* NaBiS2 (sodium bismuth sulfide) (C2/c), non-spin-polarized: DFT-PBE calculated band gap 0.94 eV; vs experiment: NaBiS2 (alloy, Fm-3m): band gap = 1.4 eV (nanostructure, optical absorption)
* Hf2Co2SbAs (I-42d): DFT-HSE06 calculated band gap 1.59 eV
* CsSH (I4/m): r2SCANh calculated band gap 4.55 eV
* Cs2SrMgBi2 (P21/m): DFT-HSE06 calculated band gap 1.19 eV
* Ba2Al5Si3 (P4mm), non-spin-polarized: DFT-r2SCAN calculated band gap 0.00 eV
* LaTiAsO6 (P312): DFT-HSE06 calculated band gap 4.47 eV
* CsI2Br (cesium bromodiiodide) (Pnma): r2SCAN+rVV10 calculated band gap 2.17 eV
* Ba(ClO4)2 (C2/m): DFT-r2SCAN calculated band gap 6.21 eV
* Ti2GeO6 (C2): DFT-HSE06 calculated band gap 5.58 eV
* IrSBr5 (P-1): DFT-HSE06 calculated band gap 2.58 eV
* Zn2Fe3MoO8 (Cm): DFT-HSE06 calculated band gap 1.44 eV
* PbWO4 (lead tungstate) (P3121): DFT-PBE calculated band gap 3.69 eV; vs experiment: PbWO4 (scheelite, I41/a): band gap = 3.9 eV